{"compound": "(001)-oriented rock-salt CsBr surface", "system": "7.2 Å slab", "measured": "bulk CsBr (CsCl type, Pm-3m): band gap 7.3 eV (mostly low-temperature values)", "method": "DFT-HSE06", "calculated band gap [eV]": 5.31}
{"compound": "MgZn4O5", "space_group": "C2/m", "system": "(100) surface, 8.7 Å film", "method": "DFT (LDA)", "remark": "doubtful: it includes the strain energy of another functional's geometry", "surface energy [J/m2]": 2.70}
{"compound": "ScAl3O6", "space_group": "R3", "system": "neutral missing Al atom (site 3 of 3), 40-atom simulation cell", "method": "LAK", "net spin moment of the cell [μB]": 3, "largest spin moment on one atom [μB]": 0.454}
{"compound": "(010)-oriented monoclinic ZrO2 surface", "system": "7.9 Å slab", "method": "DFT-PBE", "ionization potential [eV]": 3.73}
{"compound": "Nb2CSn MAX phase", "space_group": "P63/mmc", "system": "substitutional O on the C site, O doping level: 25%", "method": "PBE+SOC", "density of states within about 0.4 eV of the Fermi level [states/eV per atom]": 0.514}
{"compound": "Mg6Al2ScGaO12", "space_group": "Pm", "method": "DFT-r2SCAN", "calculated band gap [eV]": 3.89}
{"compound": "MgZnGe2O6", "space_group": "R3", "method": "DFT-PBE", "remark": "doubtful: it includes the strain energy of another functional's geometry", "formation energy [eV/atom]": -1.82}
{"compound": "(001)-oriented ZnSiO3 surface", "space_group": "C2/m", "system": "22.1 Å slab", "method": "MACE-MPA-0 (machine-learned potential)", "surface energy [J/m2]": 0.67}
{"compound": "NiSi", "system": "(010) slab, ≈10-Å-thick layer", "method": "PW91", "density of states within about 0.2 eV of the Fermi level [states/eV per atom]": 0.353}
{"compound": "LiNbO3", "system": "(0001) slab, ~9 Å thick, outermost Li replaced by K", "method": "DFT (LDA)", "mean distance to the nearest neighbour [Å]": 1.957, "height between the outermost atoms [Å]": 9.515, "distance from a replaced site to the nearest atom of the rest of the film [Å]": 2.426}
{"compound": "M'-type YTaO4", "system": "neutral interstitial Li atom, 24-atom simulation cell", "measured": "undoped YTaO4 (P2/c): band gap 5.1 eV (powder, absorption edge and luminescence excitation)", "method": "RPBE", "calculated widest gap near the Fermi level [eV]": 4.083, "calculated gap between filled and empty levels [eV]": 0.000}
{"compound": "(110)-oriented Pt2CuZn surface", "space_group": "Fm-3m", "system": "6.4 Å slab", "method": "MACE-MPA-0 (machine-learned potential)", "surface energy [J/m2]": 1.33}
{"compound": "Ti2HfCN2", "space_group": "I4/mmm", "system": "substitutional B on the N site, substituted fraction x = 1/10", "method": "DFT-PBEsol", "density of states within about 0.4 eV of the Fermi level [states/eV per atom]": 0.323}
{"compound": "YScInN3", "space_group": "Imm2", "system": "(010) surface, 9.5 Å film", "method": "DFT-PBE", "mean distance to the nearest neighbour [Å]": 2.279, "distance between the film's outermost nuclei [Å]": 7.135, "shortest distance between two atoms [Å]": 2.198}
{"compound": "Hf4TiSe10", "space_group": "C2/m", "system": "sheet, 1 layer", "method": "DFT (LDA)", "ionization potential [eV]": 5.69}
{"compound": "B20 RhGe", "system": "substitutional Sn on the Ge site, substituted fraction x = 1/16", "method": "DFT-r2SCAN", "lattice constant a [Å]": 4.924, "mean distance from the doped site to its 13 nearest neighbours [Å]": 2.890, "change in volume per atom [%]": 1.154}
{"compound": "BiPd", "space_group": "P63/mmc", "measured": "volume 22.04 Å³/atom (diffraction)", "method": "DFT-PBEsol", "volume [Å³/atom]": 22.1}
{"compound": "(11-20)-oriented Ga2AlP3 surface", "space_group": "P3m1", "system": "7.8 Å slab", "method": "DFT-PBEsol", "electron affinity [eV]": 4.28}
{"compound": "WMo2CrN4", "space_group": "P-3m1", "system": "substitutional Mn on the Cr site, substituted fraction x = 1/4", "method": "MACE-MPA-0 (machine-learned potential)", "substitution energy [eV]": -0.04}
{"compound": "Bi4Sb2Te9", "space_group": "Cm", "system": "2D slab, 1-layer", "method": "PET-MAD-S 1.6+D3(BJ) (machine-learned potential)", "formation energy [eV/atom]": -0.18}
{"compound": "(11-20)-oriented TaCrC2 surface", "space_group": "P-6m2", "system": "3.6 Å slab", "method": "DFT-PBE", "remark": "doubtful", "mean distance to the nearest neighbour [Å]": 1.965, "distance between the film's outermost nuclei [Å]": 2.118, "shortest distance between two atoms [Å]": 1.914}
{"compound": "Mo", "space_group": "Im-3m", "method": "SCAN", "density of states within about 0.2 eV of the Fermi level [states/eV per atom]": 0.544, "mean Fermi velocity [10⁵ m/s]": 8.678}
{"compound": "InAl2", "space_group": "P-3m1", "method": "DFT-PBEsol", "volume [Å³/atom]": 19.6}
{"compound": "(11-20)-oriented ScGaN2 surface", "space_group": "P3m1", "system": "10.1 Å slab", "method": "DFT-PBEsol", "surface energy [J/m2]": 1.43}